DFT results

At the DFT-PBEsol level, Hg3CdS3Te in Pmm2 shows an average volume per atom of 22.1 Å^3/atom.
At the rSCAN level, CuAu-ordered GaAs0.5P0.5 (+3% isotropic strain within the (001) plane) shows an average volume per atom of 22.4 Å^3/atom.
At the PET-MAD-S 1.6 (machine-learned potential) level, M'-type TaYO4 (+1% isotropic strain within the (100) plane) shows an average volume per atom of 12.4 Å^3/atom. As measured, unstrained TaYO4 (P2/c) has a volume of 12.25 Å³/atom (diffraction).
At the MACE-MPA-0 (machine-learned potential) level, Hf3SnPb2O9 in P4/mmm shows an average volume per atom of 14.3 Å^3/atom.
According to DFT-PBE, Rh2MnO4 in Fd-3m has an average volume per atom of 11.6 Å^3/atom.
At the DFT-PBEsol level, ordered Sn0.3Si0.7 in R3m shows an average volume per atom of 24.0 Å^3/atom.
According to DFT-PBE, Nb4CN2 in I4/mmm (-0.75% isotropic strain within the (001) plane) has an average volume per atom of 12.1 Å^3/atom.
According to DFT-r2SCAN, MoAl in Cmmm has an average volume per atom of 15.1 Å^3/atom.
At the Stillinger-Weber (force field) level, ZnHgSeTe in R3m (under uniaxial strain of +1% in the [11-20] direction) shows an average volume per atom of 28.3 Å^3/atom.
At the r2SCAN+rVV10 level, 3R-WS2 in R3m shows an average volume per atom of 18.1 Å^3/atom. In the lab, WS2 (R3m) shows a volume of 17.74 Å³/atom (diffraction).
At the DFT-PBE level, HgCdSTe in Pmm2 (+1% isotropic strain within the (001) plane) shows an average volume per atom of 31.4 Å^3/atom.
According to PBE+D3(BJ), Zn3S2Se in C222 has an average volume per atom of 18.4 Å^3/atom.
At the PBE+D3(BJ) level, ordered In0.75Ga0.25Te in P3m1 shows an average volume per atom of 33.6 Å^3/atom.
At the DFT-PBEsol level, CdPb2 in I4/mmm shows an average volume per atom of 27.3 Å^3/atom.
According to revTPSS, hcp Mg has an average volume per atom of 22.6 Å^3/atom. In the lab, it shows a volume of 23.24 Å³/atom (diffraction).
At the SevenNet-0 (machine-learned potential) level, Be4HfTi3Si4 in P2/m shows an average volume per atom of 13.1 Å^3/atom.